Calculated properties

Al₄In₂PSb₅ in No. 39 by r²SCAN → cell volume per atom 29.6 Å³ per atom
Li3AgLu4Te8 in P-3m1 by HSE06 → cell volume per atom 27.8 Å³ per atom
Ba₂SiS₄ in No. 40 by GGA-PBEsol → cell volume per atom 27.4 Å³ per atom
ordered Cd₀.₅Hg₀.₅S₀.₅Se₀.₅ in No. 156 by Stillinger-Weber (force field) → cell volume per atom 26.4 Å³ per atom
Ba2SnO4 in Ama2 by GGA-PBEsol → cell volume per atom 18.9 Å³ per atom; vs experiment: Ba2SnO4 (I4/mmm): volume 16.17 Å³/atom (diffraction)
ordered Zn₀.₅Cd₁.₅As₂O₇ in No. 1 by r²SCAN → cell volume per atom 13.3 Å³ per atom
LaAg₄Si₂ in No. 10 by r²SCAN → cell volume per atom 19.1 Å³ per atom
L12 TiIr₃ by GGA-PBEsol → cell volume per atom 14.1 Å³ per atom; vs experiment: volume 14.21 Å³/atom (diffraction)
CrRh₃ in No. 187 by GGA-PBEsol → cell volume per atom 13.0 Å³ per atom
SrCa₂Nb₃O₉ in No. 164 by MACE-MPA-0 (machine-learned potential) → cell volume per atom 13.3 Å³ per atom
La₈AgCu₂ in No. 12 by GGA-PBEsol → cell volume per atom 28.6 Å³ per atom
PtPd2Te3Se3 in R3 by r2SCAN+D3(BJ) → cell volume per atom 22.1 Å³ per atom
ZrP₂O₆F₂ in No. 164 by HSE06+D3 → cell volume per atom 14.0 Å³ per atom
Cd₂ZnTe₃ in No. 5 by GGA-PBEsol → cell volume per atom 31.9 Å³ per atom
Ta₂Cr₃Mn in No. 65 by GGA-PBEsol → cell volume per atom 13.2 Å³ per atom
ordered MgGeP₀.₅As₁.₅ in No. 5 by r²SCAN → cell volume per atom 23.9 Å³ per atom